Computed values

We ran GW (G0W0@r2SCAN) on NbCl2BrI in Immm and found that its theoretical widest gap in the density of states around EF is 2.181 eV and its theoretical highest occupied to lowest unoccupied eigenvalue gap is 2.181 eV. When the (100) surface of Ba3Sr2Ca in Cmmm (9.9 Å film) is calculated with DFT-r2SCAN, the average nearest-neighbor distance is 4.100 Å, the slab thickness d between the centres of the outermost atoms is 6.790 Å and the separation of the closest pair of atoms is 3.955 Å. We ran DFT-HSE06 on a (100) thin film of Fe5Pt5Pd2 (about 12 Å thick (on the ordered crystal's own axes)) and found that its DOS within ~0.2 eV of EF is 0.406 states/eV per atom, its spin polarization near EF is -30.81 % and its largest on-site spin moment is 3.630 Bohr magnetons. We ran DFT (LDA) on a substitutional tungsten impurity at the copper site in TiCu2Al in Fm-3m (1 in 16) (remark: doubtful: it includes the strain energy of another functional's geometry) and found that its substitution energy E_sub is 1.22 eV. When a (110) slab of Y2InN in Cmcm (10.3 Å film) is calculated with r2SCAN+SOC, the DOS within ~0.2 eV of EF is 0.625 states/eV per atom. When a (11-20) slab of MnPbTeO6 in P312 (10.2 Å film) is calculated with WC (remark: not the ground state), the ionization potential is 5.87 eV. When ordered CsCl0.25I0.75 in Cmmm is calculated with DFT-r2SCAN, the a is 10.77 Å, the lattice parameter b is 15.20 Å and the c-axis lattice parameter is 5.370 Å. We ran DFT-PBEsol on TiMn2Pt3 in Cmmm (remark: not the ground state) and found that its theoretical Eg is 0.00 eV. We ran AM05 on a substitutional bismuth impurity at the tellurium site in Cs2TeO3 (cesium tellurite) in P3 (1 in 6) (remark: doubtful: it includes the strain energy of another functional's geometry) and found that its substitution energy E_sub is 2.26 eV. We ran WC on Co2FeAl in Fm-3m and found that its DOS within ~0.4 eV of EF is 0.436 states/eV per atom, its spin polarization near EF is -0.61 % and its largest on-site spin moment is 2.733 Bohr magnetons. Experimentally, CoFe0.5Al0.5 (Pm-3m) has an ordered moment of 2.68 μB (film, 10 nm, for Fe, 300 K, XMCD sum rules). We ran DFT-HSE06 on a neutral phosphorus-on-gallium antisite defect (site 7 of 8) in ordered GaP0.625Sb0.375 in Pm (32-atom cell) and found that its theoretical widest gap in the density of states around EF is 0.796 eV and its theoretical highest occupied to lowest unoccupied eigenvalue gap is 0.796 eV. When Ga2Al3O8 in C2/m is calculated with rMS-RPBEl (remark: doubtful: it includes the strain energy of another functional's geometry), the formation energy per atom is -2.23 eV/atom.